| Crystal | Space group | Case | Theory | Mean atomic volume [Å^3/atom] | measured |
|---|---|---|---|---|---|
| InGaAl2N4 | Cm | +1.5% uniaxial strain along [001] | PBE+D4 | 12.0 | - |
| hexagonal NaTlIn2C2 | P-6m2 | - | PET-MAD-S 1.6 (machine-learned potential) | 20.3 | - |
| hexagonal FeCo9 | P-6m2 | +3% [1-100] uniaxial strain | SevenNet-0 (machine-learned potential) | 11.0 | - |
| tetragonal ordered CdTe0.5S0.5 | P-4m2 | - | PET-OMAD-S (machine-learned potential) | 29.2 | - |
| rhombohedral ordered In0.5Ga0.5As0.5Sb0.5 | R3m | - | LDA | 27.7 | - |
| tetragonal RuIrNiSi6 | I4mm | - | PBE | 14.7 | - |
| trigonal GaAl2N3 | P3m1 | -1% isotropic strain within the (11-20) plane | PET-OMat-S (machine-learned potential) | 10.8 | - |
| tetragonal ordered Sn0.5Ge0.25Si0.25 | P-4m2 | at p = 6 GPa | LDA | 24.5 | - |
| hexagonal BaAgAs | P63/mmc | -1.5% isotropic strain within the (10-10) plane | MACE-MPA-0 (machine-learned potential) | 27.7 | unstrained BaAgAs (P63/mmc): volume = 27.32 Å³/atom (diffraction) |
| rhombohedral ordered Sc0.8In0.2N | R-3m | +1.6% isotropic strain within the (0001) plane | PET-MAD-S 1.6+D3(BJ) (machine-learned potential) | 11.7 | - |
| tetragonal strontium gallium tantalate (Sr2GaTaO6) | I4/m | - | PBEsol | 12.2 | volume = 12.27 Å³/atom (298 K, diffraction) |
| TiTaW2 | Pmmm | - | EAM (force field) | 16.7 | - |
| cubic Mg2AuAg | Fm-3m | +3% isotropic strain within the (111) plane | EAM (force field) | 20.2 | - |
| L11 PdPt | R-3m | - | LDA | 14.5 | - |
| tetragonal strontium manganite (SrMnO3) | I4/mcm | - | PBE | 11.2 | SrMnO3 (P63/mmc): volume = 11.64 Å³/atom (diffraction) |
| Y2Zr3Al3 | Amm2 | - | PBE | 22.6 | - |
| tetragonal ordered MgS0.25Te0.75 | P-4m2 | - | PET-OMat-S (machine-learned potential) | 31.2 | - |
| orthorhombic Mn2PtNi5 | Pmmm | -1% [100] uniaxial strain | PET-OMat-S (machine-learned potential) | 11.9 | - |
| tetragonal BaCrSb2 | I4/mmm | -1.6% [001] uniaxial strain | PBEsol | 28.6 | - |
| niobium (Nb) | - | - | r2SCAN | 18.0 | volume = 18.56 Å³/atom (diffraction) |
| monoclinic AgCuIn | Cm | +3% isotropic strain within the (001) plane | r2SCAN | 17.0 | - |
| monoclinic HfMo3N4 | C2/m | +2.4% [100] uniaxial strain | PBE | 10.7 | - |
| IrCoSi2 | P21 | +1.2% uniaxial strain along [001] | PBEsol | 12.0 | - |
| orthorhombic TiW2NbC4 | Pmm2 | - | SCAN | 10.7 | - |
| rhombohedral Zn2AsI | R3m | - | vdW-DF-C09 | 26.1 | - |
| orthorhombic Si2GeO6 | C222 | -2% isotropic strain within the (100) plane | PBEsol | 14.3 | - |
| tetragonal ordered Mg0.2Zn0.8O | I-4 | - | rigid-ion Morse (force field) | 11.7 | - |
| Cd4Se3S | P-43m | -0.5% biaxial strain in the (001) plane | Stillinger-Weber (force field) | 26.8 | - |
| Fe2PtNi5 | P4/mmm | -0.5% uniaxial strain along [001] | PET-OMat-S (machine-learned potential) | 11.7 | - |
| tetragonal In2GaSb3 | I-4m2 | - | PBE | 34.3 | - |
| In3AlN4 | Pm | -2.25% uniaxial strain along [010] | PBE | 14.3 | - |
| hexagonal MnP2O7 | P63/m | treated as non-magnetic | PBEsol | 12.5 | - |